First-principles data

Sr2CdO3 in Immm, neutral Cd on the Sr site, simulation box of 30 atoms; HSE06 hybrid DFT; calculated widest gap near the Fermi level 2.934 eV; calculated gap between filled and empty levels 2.934 eV
TlCuHfSe3 in Cmcm; r2SCAN meta-GGA; calculated widest gap near the Fermi level 0.709 eV; calculated gap between filled and empty levels 0.709 eV
Rb2ZrF6 in P-3m1, Cl at the F position, sublattice concentration 1/18; r2SCAN+rVV10; calculated widest gap near the Fermi level 6.232 eV; calculated gap between filled and empty levels 6.232 eV
La2ZnTiO6 in P2_1/c, Cl at the O position (site 3 of 3), sublattice concentration 1/24; HSE06 hybrid DFT; calculated widest gap near the Fermi level 2.895 eV; calculated gap between filled and empty levels 1.905 eV; net spin moment of the cell 1 μB; largest spin moment on one atom 0.701 μB; vs observed: undoped La2ZnTiO6 (P21/c): band gap = 3.9 eV (powder, diffuse reflectance)
MgGa5AlN2P5 in P1, far configuration; WC; calculated widest gap near the Fermi level 0.676 eV; calculated gap between filled and empty levels 0.000 eV
Mo5S7SeTe2, I substituting for Te (site 2 of 2) in a sheet, 16.7% I; HISS (remark: doubtful); calculated widest gap near the Fermi level 1.095 eV
GdTl9Te6 in I4/m, Hg substituting for Tl (9-fold site), 1 in 18; HSE06 hybrid DFT; calculated widest gap near the Fermi level 0.279 eV; calculated gap between filled and empty levels 0.000 eV
delafossite CuGaO2 in R-3m, P substituting for Ga, 25% P; HSE06 hybrid DFT; calculated widest gap near the Fermi level 2.405 eV; calculated gap between filled and empty levels 2.405 eV; vs observed: undoped CuGaO2 (R-3m): band gap = 2.55 eV (powder, optical absorption)
LaAlB2O6 in R-3; HSEsol; calculated widest gap near the Fermi level 7.125 eV; calculated gap between filled and empty levels 7.125 eV
8H-SiC in P6_3mc, Br at the C position (site 3 of 4), 3.12% Br doping; rMS-RPBEl; calculated widest gap near the Fermi level 1.258 eV; calculated gap between filled and empty levels 0.000 eV; vs observed: undoped SiC (8H, P63mc): band gap = 2.86 eV (indirect, exciton gap)
InGa5P6 in R3, neutral P self-interstitial, simulation box of 24 atoms; HSE06 hybrid DFT; calculated widest gap near the Fermi level 0.647 eV; calculated gap between filled and empty levels 0.000 eV
NbSe2ICl in P-1; GLLB-SC; calculated widest gap near the Fermi level 1.751 eV; calculated gap between filled and empty levels 1.751 eV